Computed values

HSE06 predicts that the SnGeSeTe (11-20) surface (R3m, #160) (14.9 Å film) (remark: doubtful: the k-points may have missed a band edge, or a crossing of bands) has an ionization potential of 4.98 eV.
Measurements on SnS2 (P-3m1) find an ionisation energy of 6.44 eV (single crystal, 300 K, slight surface contamination, possible band bending, XPS). PBE+D3 predicts that a nanosheet of 1T-SnS2 (1 layer) has an ionization potential of 6.75 eV.
PBEsol predicts that the t-ZrO2 (100) surface (5.4 Å film) has an ionization potential of 4.76 eV.
As measured, GaAs (F-43m) has an ionisation energy of 5.4 eV. HSE06 gives the WZ GaAs (11-20) surface (8.0 Å film) an ionization potential of 5.58 eV.
HSE06 gives the ScTlS2 (11-20) surface (P6_3/mmc, #194) (9.3 Å film) an ionization potential of 4.71 eV.
LAK predicts that the B4N3P (010) surface (Cm, #8) (6.8 Å film) has an ionization potential of 5.92 eV.
In the lab, Sn2S3 (Pnma) shows an ionisation energy of 4.66 eV (single crystal, XPS valence band edge and secondary electron cutoff). PBEsol gives the ottemannite Sn2S3 (010) surface (5.7 Å film) an ionization potential of 5.91 eV.
PBE0@PBE predicts that the CdBeSeTe (11-20) surface (P3m1, #156) (8.3 Å film) has an ionization potential of 6.51 eV.
PBEsol+D3 predicts that the Ga3P2As (11-20) surface (P3m1, #156) (3.9 Å film) has an ionization potential of 5.49 eV.
optB86b-vdW predicts that the (100) surface of GeSc2SeTe3 (Imm2) (14.5 Å film) has an ionization potential of 4.91 eV.
BLYP predicts that the Pb4S2SeTe (11-20) surface (R3m, #160) (6.6 Å film) has an ionization potential of 4.26 eV.
optB88-vdW gives a nanosheet of SbInSeTe2 (remark: doubtful) an ionization potential of 4.88 eV.
HSE06 predicts that the TlGaPAs (11-20) surface (R3m, #160) (8.3 Å film) has an ionization potential of 5.36 eV.
PBEsol predicts that the Ga3PAs2 (10-10) surface (P6_3mc, #186) (10.2 Å film) has an ionization potential of 4.93 eV.
HSE06@PBE gives a nanosheet of InGaSe2 (P3m1, #156) (1 layer) (remark: doubtful) an ionization potential of 6.31 eV.
PBE0@PBE gives a nanosheet of InS (P6_3/mmc, #194) (3 layers) an ionization potential of 6.76 eV.
AM05 gives the (11-20) surface of CdZnSe2 (R3m) (8.3 Å film) an ionization potential of 5.78 eV.
HSE06@PBE gives a sheet of 1T-SnSe2 (P-3m1) (1 layer) an ionization potential of 6.40 eV.
PBE gives the InBP2 (11-20) surface (R3m, #160) (3.7 Å film) an ionization potential of 5.36 eV.
PBEsol predicts that the BaCd2Sb2 (10-11) surface (P-3m1, #164) (3.7 Å film) has an ionization potential of 3.96 eV.
PBE gives the (11-20) surface of CaCuP (P63/mmc) (4.0 Å film) an ionization potential of 3.83 eV.
rVV10 gives a nanosheet of 2H-PbI2 (3 layers) an ionization potential of 6.25 eV.
Measurements on MoS2 (2H monolayer, P63/mmc) find an ionisation energy of 6.02 eV (monolayer, UPS). PBE+D3(BJ) gives a nanosheet of 3R-MoS2 (R3m, #160) (2 layers) (remark: doubtful) an ionization potential of 5.41 eV.
AM05 gives the NaC (110) surface (I4_1/acd, #142) (11.8 Å film) an ionization potential of 4.62 eV.
r2SCAN predicts that the (110) surface of Sc3In2N5 (C2/m) (9.1 Å film) has an ionization potential of 4.10 eV.
PBE+D3(BJ) predicts that the NaAg2SbS4 (100) surface (I-42m, #121) (12.1 Å film) has an ionization potential of 5.37 eV.
LDA predicts that the MgPbSeTe (11-20) surface (R3m, #160) (6.4 Å film) has an ionization potential of 4.90 eV.
PW91 predicts that the (11-20) surface of CuPt-ordered GaAlAs2 (R3m) (10.0 Å film) has an ionization potential of 5.06 eV.
PBEsol gives the Si (110) surface (17.4 Å film, hydrogen-capped) an ionization potential of 4.60 eV.
LDA predicts that a (11-20) film of Ga2PSb (about 8 Å thick, with As for the outermost Sb) has an ionization potential of 5.39 eV.
r2SCAN gives a nanosheet of W2Se3S (Cm, #8) (1 layer) an ionization potential of 5.44 eV.
PBE gives the beta-RuP4 (001) surface (11.6 Å film) an ionization potential of 4.94 eV.